First-principles data

crystal & symmetry & theory & remark & result & lab value \\
\hline
CrVF5 & C2/c & r2SCAN+U & - & ρ 3.59 g/cc; energy above the lowest-energy combination of other phases 50 meV atom⁻¹ & - \\
TaNb3N4 & P-6 & r²SCAN & - & atomic volume 11.4 Å³/atom & - \\
S$_5$SiTi$_2$ & P$\bar{1}$ & r2SCAN+rVV10 & - & magnetic moment per atom 0.00 Bohr magnetons per atom & - \\
AuInS$_2$ & I$\bar{4}$2m & r2SCAN+rVV10 & - & magnetic moment per atom 0.00 Bohr magnetons per atom & - \\
AuGaHfO3 & P21/c & r²SCAN & - & enthalpy of formation -2.43 eV per atom & - \\
Be$_7$Pd$_8$ & Pm$\bar{3}$m & r²SCAN & - & ρ 8.76 g/cc; cohesive energy per atom 4.53 eV per atom; density of states at the Fermi level 0.166 per eV per atom & - \\
NbO$_6$SrW & P2$_1$/c & r²SCAN & - & atomic volume 13.0 Å³/atom & - \\
Fe$_2$GeSn & P2$_1$ & r²SCAN & - & magnetic moment per atom 0.00 Bohr magnetons per atom & - \\
beta-O$_3$Te & - & r²SCAN & - & calculated E$_{gap}$ 1.96 eV & band gap 3.1 eV (reanalysis of a published diffuse reflectance spectrum) \\
C$_3$Nb$_3$Pd$_4$ & P$\bar{3}$ & r²SCAN & - & magnetic moment per atom 0.00 Bohr magnetons per atom & - \\
F$_8$HfMn & P4$_2$/mmc & r²SCAN & the magnetic order is undecided & highest magnetic moment on any atom 2.30 Bohr magnetons; magnetisation μ$_{0M}$ 0.00 T; E(lowest non-FM order) − E(FM) 0.0 meV per magnetic atom & - \\
CuGaO & C2/m & r²SCAN & - & enthalpy of formation -1.13 eV per atom & - \\
PdSiS3 & C2/m & HSE06 with spin-orbit coupling & - & calculated E$_{gap}$ 2.31 eV & - \\
Sc6ZnGaC2 & Fm-3m & r2SCAN, harmonic & - & r2SCAN-calculated lowest optical vibrational frequency at Γ (minus sign for imaginary modes) -38 cm-1; frequency of the top phonon branch at Γ at the r2SCAN level, ignoring LO-TO splitting 555 cm-1; lowest wavenumber of the cell-doubling phonons calculated with r2SCAN (negative if imaginary) 30 cm-1; r²SCAN minimum phonon frequency (negative if imaginary, otherwise set to 0) -38 cm-1; highest phonon frequency calculated with r2SCAN 558 cm-1 & - \\
LiSe$_4$V$_3$ & P$\bar{4}$3m & r²SCAN & - & compression modulus 51 GPa & - \\
Co$_2$CrGa & Fm$\bar{3}$m & r²SCAN & - & rigidity modulus 94 GPa; elastic modulus (E) 246 GPa & - \\